xenotime-type LuPO<sub>4</sub>; DFT-PBE; average volume per atom: 11.9 A^3/atom [observed: volume 11.40 Å³/atom (diffraction)]
LiCu<sub>2</sub>Si [Fm-3m]; DFT (LDA); average volume per atom: 11.0 A^3/atom [observed: volume 12.04 Å³/atom (diffraction)]
CuMgAs [P4/nmm]; DFT-PBEsol; average volume per atom: 16.7 A^3/atom [observed: volume 16.31 Å³/atom (diffraction)]
A15 Zr<sub>3</sub>Sn; DFT-PBEsol; VRH Poisson's ratio: 0.326; aggregate compressional wave velocity V<sub>P</sub>: 4.740 km/s; transverse elastic wave velocity in the polycrystal: 2.407 km/s; Debye temperature (elastic): 288.6 K
rutile RhO<sub>2</sub>; DFT-PBE; average DOS within approximately ±0.2 eV of the Fermi level: 0.662 states/eV per atom
cubic BAs [F-43m], -0.8% biaxial strain in the (111) plane; DFT-PBEsol; length of lattice vector a: 4.746 Å; density: 5.326 g/cc; avg. NN distance r<sub>NN</sub>: 2.052 Å; shortest As–X distance (X in the first shell): 2.052 Å; d<sub>max</sub> from As to its first coordination shell: 2.063 Å; lattice strain perpendicular to the (111) planes: 0.194 % [observed: unstrained BAs (F-43m): a = 4.777 Å, density 5.22 g/cm³]
NaInO2 [R-3m]; PBE+D4 (remark: doubtful); orientationally averaged effective hole mass (harmonic average): 1.516 m0
Sr<sub>3</sub>SnTe<sub>4</sub> [Pm-3m]; PET-OMAD-S (machine-learned potential); Debye temperature (elastic): 201.4 K
HfMoCN [P3m1]; DFT-PBEsol; Debye temperature (elastic): 588.6 K
ordered Cs<sub>0.75</sub>Na<sub>0.25</sub>F [Pm-3m]; DFT-PBE (remark: doubtful: the cell and its end members may not have kept one structure); CsF–NaF mixing energy (Fm-3m endmembers as reference): 128.9 meV per atom
K<sub>2</sub>PdBr<sub>4</sub> [P4/mmm], +3% [001] uniaxial strain; DFT-r2SCAN (remark: doubtful); orientationally averaged effective hole mass (harmonic average): 3.763 m0
SrGaSiH [P3m1], +1% biaxial strain in the (0001) plane; PET-MAD-S 1.6 (machine-learned potential); average volume per atom: 18.9 A^3/atom [observed: unstrained SrGaSiH (P3m1): volume 19.00 Å³/atom (diffraction)]